DFT results

tantalum niobium nitride (TaNb2N3) (Immm, orthorhombic) by PBE -> volume 10.8 Å³/atom
Pt3Zn3Ge2 (Pm), -2.4% biaxial strain in the (001) plane by PBE -> density of states within about 0.2 eV of the Fermi level 0.307 states/eV per atom
InAl2Sb2As (P3m1) by LDA (remark: doubtful: the gap is so narrow that the bands may be inverted) -> mean electron effective mass 0.04 m_e
BrGeN, 2D sheet by PET-MAD-S 1.6+D3(BJ) (machine-learned potential) -> mean in-plane Young's modulus of the sheet 172.1 N/m
t-zirconia, 1.5 GPa by GW (G₀W₀@PBE) -> calculated band gap 5.55 eV; vs experiment: ZrO2 (tetragonal, P42/nmc) at ambient pressure: band gap 5.8 eV
zirconium molybdenum nitride (Zr3MoN4) (Cmmm, orthorhombic), +0.75% uniaxial deformation along [010] by PET-OMAD-S (machine-learned potential) -> volume 11.3 Å³/atom
bismuth telluride (R-3m, rhombohedral) by GW (G₀W₀@PBE) -> calculated band gap 0.48 eV; vs experiment: band gap 0.14 eV (rhombohedral)
InAlPSb (Pmm2), +2.25% uniaxial strain along [100] by GLLB-SC -> calculated band gap 1.07 eV
scandium indium aluminum nitride (Sc2InAlN4) (P2/m, monoclinic), +0.75% uniaxial deformation along [001] by PBE -> volume 11.2 Å³/atom
platinum palladium silicide (PtPdSi2) (Pmn2_1, orthorhombic) by MACE-MPA-0 (machine-learned potential) -> shear modulus (Hill average) 64.81 GPa, Young's modulus (Hill average) 172.0 GPa, Poisson's ratio (Hill average) 0.327, longitudinal speed of sound in a polycrystal 5.037 km/s, transverse speed of sound in a polycrystal 2.555 km/s, elastic Debye temperature 346.0 K
W-Nb compound WNb (Cmmm, orthorhombic), using the WMo cell parameters by PBEsol -> density of states within about 0.2 eV of the Fermi level 0.516 states/eV per atom, mean Fermi velocity 8.719 10⁵ m/s
zirconium titanium nitride (ZrTi4N5) (I4/mmm, tetragonal) by PET-OMat-S (machine-learned potential) -> volume 10.2 Å³/atom
Na3As-type sodium antimonide, +1% uniaxial deformation along [1-100] by vdW-DF-cx -> calculated band gap 0.41 eV; vs experiment: Na3Sb (hexagonal, P63/mmc): band gap 1.1 eV (n-type photocathode)
cubic FeSbV by WC -> formation energy -0.17 eV/atom
Hg2Zn6S7Se (P3m1), +2% biaxial strain in the (11-20) plane, other dimensions held by PBE -> hole mass (harmonic mean over directions) 0.452 m_e, energy relative to the unstrained cell 6.870 meV/atom, mean in-plane stress, positive in tension 2.709 GPa
As2Cl2ScTa (P2/m, monoclinic) by PBE+D3(BJ) -> calculated band gap 0.00 eV
strontium scandium hafnium oxide (SrSc2HfO6) (Imm2, orthorhombic), -0.75% (001) biaxial strain by MACE-MPA-0+D3(BJ) (machine-learned potential) -> volume 12.6 Å³/atom
SnCoPF (P4/mmm) by PBE -> elastic constant C12 34.78 GPa, elastic constant C13 32.26 GPa, elastic constant C33 254.6 GPa, elastic constant C44 16.29 GPa, largest spin moment on one atom 1.845 μB, Poisson's ratio (Hill average) 0.295
mercury zinc sulfide (HgZnS2) (P3m1, trigonal), -0.8% (0001) biaxial strain by LDA -> energy relative to the unstrained cell 1.059 meV/atom, mean in-plane stress, positive in tension -0.887 GPa
Ti-Ta-Ru-Al compound TiTaRuAl (P4mm, tetragonal) by PET-OMat-S (machine-learned potential) -> shear modulus (Hill average) 64.62 GPa, Young's modulus (Hill average) 170.2 GPa, elastic constant C11 298.3 GPa, elastic constant C12 82.40 GPa, elastic constant C13 129.5 GPa, elastic constant C33 159.5 GPa
cubic GeTe (Fm-3m) by HSE06 -> calculated smallest direct gap 0.490 eV
Ge2N4Si (Cc, monoclinic) by PBEsol -> calculated smallest direct gap 2.496 eV
lanthanum nickel manganese oxide (La3NiMnO8) (Cmcm, orthorhombic) by r2SCAN -> largest spin moment on one atom 1.750 μB
lonsdaleite silicon by PBE -> elastic constant C33 206.1 GPa, elastic constant C44 48.97 GPa, Poisson's ratio (Hill average) 0.218, Vickers hardness (empirical estimate) 9.329 GPa, longitudinal speed of sound in a polycrystal 8.663 km/s, transverse speed of sound in a polycrystal 5.202 km/s; vs experiment: Si (Fd-3m): Poisson's ratio 0.28 (298 K), Vickers hardness 12 GPa; Si (cubic, Fd-3m): longitudinal speed of sound 8.98 km/s (0 K), transverse speed of sound 5.344 km/s (0 K)